crystal & space group & system & method & remark & result & experimental value \\
\hline
AgKH2 & C2/m, no. 12 & - & PET-OMAD-S (machine-learned potential) & - & lowest optical phonon at the zone centre (negative if imaginary) 31.32 cm⁻¹ & - \\
Pt3TiZr2GeSi2 & Imm2, no. 44 & +1.5% shear strain between [010] and [001] & WC & - & calculated smallest direct gap 1.380 eV & - \\
NaLa2RbTe4 & P2/m & - & r2SCAN & - & formation energy -1.69 eV/atom & - \\
BeCd3Te4 & I-42m & - & r²SCAN+SOC & - & volume 31.6 Å³/atom & - \\
ZrCu2Cl6 & R3, no. 146 & - & DD-r²SCANH & - & calculated band gap 3.85 eV & - \\
carbon dioxide (CO2) & P42/mnm, no. 136 & at 2 GPa & rVV10 & - & lowest optical phonon at the zone centre (negative if imaginary) 127.6 cm⁻¹ & - \\
Co2CsP2 & I4/mmm, no. 139 & - & r2SCAN & - & volume 19.7 Å³/atom & - \\
Al4NiPtRh2 & R-3m, no. 166 & - & HSE06 & - & density of states within about 0.2 eV of the Fermi level 0.447 states/eV per atom & - \\
ordered In0.8Ga0.2As & Imm2, no. 44 & -2% uniaxial strain along [100] & HSE12s & - & calculated smallest direct gap 0.523 eV & In0.8Ga0.2As (alloy, zinc blende, F-43m): band gap = 0.52 eV (film, 300 K, photoluminescence) \\
WTi2HfN4 & Pmm2, no. 25 & - & PBEsol & - & elastic Debye temperature 629.1 K & - \\
silicon carbide (SiC) & C2/m, no. 12 & -3.6% uniaxial strain along [100], other dimensions held & HSE06 & - & lowest optical phonon at the zone centre (negative if imaginary) 225.1 cm⁻¹ & - \\
Rb2TeO2F4 & I4/m, no. 87 & - & MS-PBEl & - & calculated band gap 3.68 eV & - \\
CaAlSb & I4/mmm & - & LAK & - & calculated band gap 0.00 eV & - \\
Zr3Mn2Pd & P4/mmm & - & BLYP & - & density of states within about 0.2 eV of the Fermi level 0.585 states/eV per atom & - \\
InCo2B2 & Cmmm, no. 65 & - & PBEsol & - & volume 10.1 Å³/atom & - \\
AlGaMgSe3Te & P1, no. 1 & - & PET-OMAD-S+D3(BJ) (machine-learned potential) & - & volume 25.3 Å³/atom & - \\
aluminum (Al) & Fm-3m, no. 225 & -3.6% uniaxial strain along [111] & PBEsol+D3 & - & resistivity times mean free path, ρλ (in the basal plane) 4.930 10⁻¹⁶ Ω m²; resistivity times mean free path, ρλ (along c) 5.340 10⁻¹⁶ Ω m² & - \\
AlNiTa & P-6m2, no. 187 & on the lattice of TaNiGa & r2SCAN & - & density of states within about 0.2 eV of the Fermi level 0.604 states/eV per atom; mean Fermi velocity 2.668 10⁵ m/s; spin polarisation near the Fermi level -34.00 %; largest spin moment on one atom 0.237 μB & - \\
lead metaniobate (PbNb2O6) & C2/m, no. 12 & +3% biaxial strain in the (001) plane & r²SCAN+rVV10 & - & volume 15.1 Å³/atom & unstrained PbNb2O6 (R3m): volume = 13.62 Å³/atom (diffraction) \\
PdBe5 & F-43m, no. 216 & - & RPA@r²SCAN & - & formation energy -0.32 eV/atom & - \\
ordered Sc0.5Ga0.5N & C2/m, no. 12 & on the lattice of ScInN2 & HSE06 & - & calculated band gap 1.91 eV & - \\
FeCo2MnN & P4/mmm, no. 123 & - & HSE06 & - & calculated band gap 0.00 eV & - \\
Rb2Ag2ThS4 & C2/m & - & PBEsol & - & lowest optical phonon at the zone centre (negative if imaginary) 53.57 cm⁻¹; mean electronic relative permittivity 5.600; long-wavelength refractive index (mean over directions) 2.366 & - \\
Cd2Zn2SeS2Te & Cm, no. 8 & - & r²SCAN+D3(BJ)-ATM & - & calculated band gap 1.02 eV & - \\
Sn2TiSe6 & C2/m & - & r²SCAN+rVV10 & - & density of states within about 0.2 eV of the Fermi level 0.114 states/eV per atom; shear modulus (Hill average) 18.82 GPa; Young's modulus (Hill average) 47.26 GPa; Poisson's ratio (Hill average) 0.256 & - \\
SnMo4GeC2 & P-6m2, no. 187 & on the lattice of Mo4AlGeC2 & HSE06 & - & density of states within about 0.2 eV of the Fermi level 0.432 states/eV per atom & - \\
L10 PtNi & P4/mmm, no. 123 & - & r2SCAN & - & magnetic moment 0.65 μB/atom & Ni0.5Pt0.5 (alloy, Fm-3m): saturation moment per atom = 0.22 μB (average moment per atom) \\
ordered Zr0.5Hf0.5N & Pmmn, no. 59 & - & r2SCAN & - & calculated band gap 0.00 eV & - \\
Al5P4Sb & I-4 & - & HSE06 & - & calculated smallest direct gap 2.359 eV & - \\
SnIrNiTi & I-4m2, no. 119 & - & AM05 & doubtful: the average over energy may be far from the value at the Fermi level itself, and can even change the other way & density of states within about 0.2 eV of the Fermi level 0.752 states/eV per atom; mean Fermi velocity 1.472 10⁵ m/s; spin polarisation near the Fermi level 1.37 % & - \\
TiCoGe & P63/mmc & - & PBEsol & - & lowest optical phonon at the zone centre (negative if imaginary) 62.53 cm⁻¹ & - \\
ordered Cd0.8Mg0.2Te & Imm2, no. 44 & - & PET-MAD-S 1.6 (machine-learned potential) & - & formation energy -0.69 eV/atom & - \\